Computed values

formula	symmetry	case	experiment	method	remark	result
Pb2CdSnSe2S2	Pm	+1.6% biaxial strain in the (100) plane, other dimensions held	-	DFT-r2SCAN	-	computed lowest direct band-gap energy E_dir 0.305 eV
PtPdSi₂	P2₁/m	-3% biaxial strain in the (100) plane, other dimensions held	-	SCAN	-	DOS near EF (about ±0.2 eV) 0.230 states/eV per atom
Rb₃AuGe₄	Pmmn	-	a = 6.894, b = 12.421, c = 6.107 Å (diffraction, on the paper's own axes)	DFT-r2SCAN	-	volumetric mass density 4.651 g/cc; average nearest-neighbor distance 2.898 Å; lattice constant a 6.940 Å; unit cell dimension b 12.48 Å; lattice parameter c 6.132 Å; avg. NN distance at the Rb site (12 neighbors) 3.796 Å
Zn₂RhAl₃	R3̄m	at 10 GPa	-	DFT-r2SCAN	-	bulk modulus B0 154 GPa
TiMoTaSe₆	P3m1	-	-	r2SCAN+rVV10	-	volume 21.5 Å³ per atom
Hf₃Pt	Pm3̄n	-	-	SevenNet-l3i5 (machine-learned potential)	-	volume 19.6 Å³ per atom
Zr2SiGeO8	I-4m2	-	-	DFT-PBEsol	-	formation energy from the elements -2.96 eV per atom
C₁₀H₁₀Cl₄N₂Pt	C2/m	at 3 GPa	-	HSE06+D3(BJ)	-	computed lowest direct band-gap energy E_dir 2.170 eV
Ir₂AlIn	P3̄m1	-	-	DFT-r2SCAN	-	volumetric mass density 14.31 g/cc; average nearest-neighbor distance 2.575 Å; lattice constant a 4.396 Å; avg. NN distance at the Ir site (14 neighbors) 2.890 Å
Mn₂Fe₃Ga₄	P3̄m1	at 12 GPa	-	DFT-HSE06	-	volume 12.8 Å³ per atom
In₄GaP₅	I4̄	-	-	SevenNet-l3i5+D3(BJ) (machine-learned potential)	without LO-TO splitting	highest-frequency Γ mode without LO–TO splitting 333 1/cm
Ta4Zr	I4/m	-	-	EAM (force field)	-	bulk modulus B0 180 GPa